Calculations on the reaction RhCp(CO)* → Rh(Cp)* + CO* on Al/Rh-terminated RhAl(110) with RPBE//rev-vdW-DF2 yield an activation energy from the adsorbed reactant of 0.50 eV. With rev-vdW-DF2, we obtain for MoO(CH3) adsorbed on Mo(110) a shortest Mo-Mo bond length at the adsorbate/surface interface of 2.41 angstrom, a shortest interfacial C–Mo bond, adsorbate C to surface Mo of 2.48 angstrom, a shortest interfacial H–Mo bond, adsorbate H to surface Mo of 2.11 angstrom, a shortest interfacial O–Mo bond, adsorbate O to surface Mo of 2.10 angstrom, an intra-adsorbate Mo–C bond length of 2.16 angstrom and a longest carbon-hydrogen bond length in the adsorbate of 1.15 angstrom. Calculations on the wet-etch step in which F⁻(aq) cleaves the Si-Si bond of SiH₂(OH)-Si(SiH₃)₂GeH₃ (cluster model of SiGe) (3 additional explicit H₂O, etchant at 1 mol L⁻¹, associative reaction path) with LC-ωPBE-D3(BJ)/SMD//B3LYP-D4 (remark: this method missed its lab check) yield a relative Gibbs energy of the pre-reactive complex (25 °C, separated reactants as zero) of 21.6 kJ mol⁻¹, an activation free energy from the separated reactants to the first transition state (Si–F bond formation) at 25 °C of 44.3 kJ mol⁻¹, a Gibbs free energy at 25 °C of adduct intermediate Int1 referenced to the infinitely separated reactants of 38.6 kJ mol⁻¹, a relative free energy of the bond-cleaved second intermediate bearing a new group on its center (25 °C, sum of isolated reactants set to zero) of 44.4 kJ mol⁻¹, a Gibbs energy ΔG of transition state 3 (hydrogen transfer step) with respect to infinitely separated reactants at 25 °C of 48.5 kJ mol⁻¹ and a G(product complex) − G(separated reactants) at 25 °C of -30.1 kJ mol⁻¹. Calculations on CHCHCHCC* + O* -> CCHCHCC* + OH* on Ru (10-11) with harmonic transition-state theory on optB88-vdW//rev-vdW-DF2 (remark: the same calculation in rev-vdW-DF2 missed its lab check on barriers) yield a log10 of the site-normalized forward rate constant in s⁻¹ at unit coverages, 200 °C of 1.3, a log10 of the site-normalized forward rate constant in s⁻¹ at unit coverages, 300 °C of 3.4, a log10 of the site-normalized forward rate constant in s⁻¹ at unit coverages, 400 °C of 4.8 and a base-10 logarithm of the per-site reverse rate constant in s⁻¹ at 300 °C and unit coverages of 5.2. With r²SCAN-D4/SMD//B3LYP-D4, we obtain for the splitting of the silicon model compound SiH₂(OH)-SiH₃ at the Si-Si bond by the F⁻ anion in water (3 additional explicit H₂O, etchant at 1 mol L⁻¹, associative reaction path) (remark: this method missed its lab check; the change with temperature is unreliable) a log10 k (Eyring, per bond, k in s⁻¹, 80 °C, 1 M etchant) of 4.4. Calculations on Hf on Ti's site in amorphous Ti42C17N41 (mean over sites) with RPBE on r²SCAN geometries (remark: not checked against measurements; a learned potential made the glass) yield a substitution energy relative to bulk Hf and bulk Ti of 0.22 eV. With rev-vdW-DF2//r²SCAN+rVV10, we obtain for the reaction InI* + 2 F* → In vacancy + InF2I(g) at a top In atom (originally bonded to 6 F) on InF3(01-12) (1.17 nm² cell) (remark: not checked against measurements) a desorption energy of the etching product of 3.93 eV. Calculations on the reaction O-H* + Ru(EtCp)2 → O-Ru(EtCp)* + EtCpH (Ru(EtCp)2 = bis(ethylcyclopentadienyl)ruthenium) at a full inhibitor layer of trimethoxy(phenyl)silane (bound by SiPh(OMe)3 + H* → SiC8H11O2* + CH4O; 2.1 per nm²), less one molecule per cell, on amorphous SiO2 with 4.1 OH per nm² (1.45 nm² cell, gas at 10 Pa) with transition-state theory on rev-vdW-DF2//r²SCAN+rVV10 (remark: not checked against measurements; one patch of a glass that a learned potential made; the reference layer relaxed to a lower form; the slab has a lower form; with estimated vibrations) yield an Arrhenius activation energy referenced to the adsorbed state at 250 °C of 1.79 eV, a log10[k(250 °C)/s⁻¹] for the adsorbed precursor state reacting of -4.4, a log k_b (base 10, backward reaction, s⁻¹) at 250 °C of 7.3, a k_B T² d ln k_des/dT for the gaseous product at 250 °C of 1.64 eV, a log10 k_des (k_des in s⁻¹) for the gaseous product at 250 °C of 0.1 and a log10 of the forward rate per site in s⁻¹ at 250 °C, ignoring the reverse reaction of -11.2. Calculations on the gas-phase abstraction RuOF4 + SiH3 → RuOF3 + SiH3F with collision theory for hard spheres 5 Å across (remark: not checked against measurements; no saddle was found, and the real rate may be far lower) yield a log10 k_∞ at 100 °C (upper limit, k_∞ in cm³ molecule⁻¹ s⁻¹) of -9.4, a log10 k_∞ at 200 °C (upper limit, k_∞ in cm³ molecule⁻¹ s⁻¹) of -9.3, a log10 k_∞ at 300 °C (upper limit, k_∞ in cm³ molecule⁻¹ s⁻¹) of -9.3 and a log10 k_∞ at 400 °C (upper limit, k_∞ in cm³ molecule⁻¹ s⁻¹) of -9.2. With r2SCAN meta-GGA, we obtain for an extra Cu atom in organosilicate glass (SiCOH) with one methyl group to three Si (charge +2, mean over cells' lowest sites) (remark: this method missed its lab check; the glass is a bond-switching model) a d_min(Cu–X), X = any neighbouring atom of 1.94 angstrom. Calculations on WN (space group Pm-3m) with r2SCAN meta-GGA yield a bulk modulus of 371 GPa. When WN (P-6m2) is measured, the bulk modulus is 342 GPa (powder, hydrostatic volume compression). With ωB97M-V/SMD//B3LYP-D4, we obtain for the aqueous cleavage of the Ge-Cl bond of Ge(OH)3-Cl by water (3 further explicit waters, in pure water, associative path) (remark: this method missed its lab check; the change with temperature is unreliable) a Gibbs free energy of activation ΔG‡ at 80 °C for the greatest climb from the reactants or any previously reached minimum of 38.8 kJ mol⁻¹, a log10 of the per-bond transition state theory rate in s⁻¹ at 80 °C in pure H2O of 7.1, a Gibbs free energy of activation ΔG‡ at 160 °C for the greatest climb from the reactants or any previously reached minimum of 54.4 kJ mol⁻¹ and a log10 of the per-bond transition state theory rate in s⁻¹ at 160 °C in pure H2O of 6.4.